rhombohedral AlP3 (R-3m, No. 166) by HSE06 -> calculated band gap 0.00 eV
tetragonal ScGeTaO6 (P4_2nm, No. 102), (100) surface plane, film 7.0 angstroms in thickness by PBEsol -> electron affinity 4.85 eV
tetragonal CrB by PBEsol -> density of states within about 0.4 eV of the Fermi level 0.623 states/eV per atom
Ru2PtAl3 (Cmmm) by optPBE-vdW (remark: doubtful: it includes the strain energy of another functional's geometry) -> formation energy -0.85 eV per atom
monoclinic SiO2 (P2_1/c, No. 14) by TASK -> calculated widest gap near the Fermi level 8.721 eV, calculated gap between filled and empty levels 8.721 eV [measured: SiO2 (phase not stated): band gap = 9.0 eV (indirect)]
RuAl2 (Fddd), Mn substituting for Ru, 1 in 16 by r²SCAN -> lattice constant a 4.692 Å, lattice constant b 7.966 Å, lattice constant c 8.796 Å, mean distance from the doped site to its 10 nearest neighbours 2.602 Å, change in volume per atom -0.330 %
pseudo-hollandite TlCr5S8, neutral Vac_Cr (site 1 of 3), 28-atom host supercell, chemical potentials taken from the elemental phases by LDA (remark: not the ground state; doubtful: it includes the strain energy of another functional's geometry) -> formation energy 2.84 eV
cubic TiCr2 (Fd-3m, No. 227) by MACE-MPA-0 (machine-learned potential) -> volume 13.5 Å³ per atom [measured: TiCr2 (P63/mmc): volume = 14.05 Å³/atom (diffraction)]